Simulation summary

compound, symmetry, case, theory, remark, result, experiment
manganese disulfide, No. 205, -, TM, -, net magnetic moment μ 0.33 μB/atom, -
chromium iron scandium nitride (CrFe2ScN), No. 123, at the lattice parameters of MoFe2ScN, r2SCAN+SOC, -, DOS within ~0.4 eV of EF 0.626 states/eV per atom; largest local magnetic moment (spin contribution) 2.825 μB; maximum absolute local orbital moment 0.040 μB, -
CaMgZnAl, F-43m, at 3 GPa, PET-MAD-S 1.6 (machine-learned potential), -, lowest zone-center optical phonon frequency (negative if imaginary) 114.1 cm⁻¹, -
Mg2ZrPd, P4/mmm, -, SevenNet-0 (machine-learned potential), doubtful: it relaxed to a cell whose proportions differ from the given one's by over 8%, lowest zone-center optical phonon frequency (negative if imaginary) 100.1 cm⁻¹, -
scandium gold germanide (ScAuGe), No. 216, -, DFT-PBEsol, -, mean atomic volume 19.8 Å3/atom, ScAuGe (P63mc): volume 18.34 Å³/atom (diffraction)
BeZnSeTe, No. 156, at a pressure of 0.5 GPa, DFT-PBEsol, without LO-TO splitting, highest phonon wavenumber at q = 0 (without LO–TO splitting) 515 cm⁻¹, -
CaF2-type nickel disilicide, -, "+3.6% biaxial strain parallel to (111), zero out-of-plane strain", GFN1-xTB (tight binding), -, strain energy per atom 23.36 meV/atom; mean in-plane stress σ∥ (positive = tensile) 6.228 GPa, -
SiTe2, I-42d, -, DFT-PBEsol, -, mean atomic volume 32.4 Å3/atom, -
RbAcS2, P63/mmc, -, optB86b-vdW, -, mean atomic volume 32.3 Å3/atom, -
titanium nickel silicide (TiNiSi), No. 129, -, DFT-r2SCAN, -, calculated electronic band gap 0.00 eV, -
Zn2SSe, No. 186, -, PBE0, -, calculated electronic band gap 3.32 eV, -
CsAuCdSe2, Cmme, -0.75% biaxial strain in the (001) plane, DFT-r2SCAN, -, strain energy per atom 0.278 meV/atom; mean in-plane stress σ∥ (positive = tensile) -0.189 GPa, -
CsRbK2Cd4As4, No. 12, -, DFT-PBEsol, -, mean atomic volume 31.0 Å3/atom, -
Rb2TiCl4Br2, No. 139, "+2.4% biaxial strain parallel to (001), zero out-of-plane strain", DFT-r2SCAN, -, calculated electronic band gap 2.05 eV, -
intermetallic Ta5Nb3Pt2, No. 38, -, DFT-r2SCAN, -, mean atomic volume 17.4 Å3/atom, -
Mg2SeTe, R-3m, -, PET-OMat-S (machine-learned potential), -, elastic modulus C44 35.00 GPa; Poisson's ratio (Hill) 0.228; polycrystalline longitudinal elastic wave velocity vl 4.719 km s⁻¹; polycrystalline shear wave velocity 2.803 km s⁻¹; ΘD (elastic) 321.4 K, -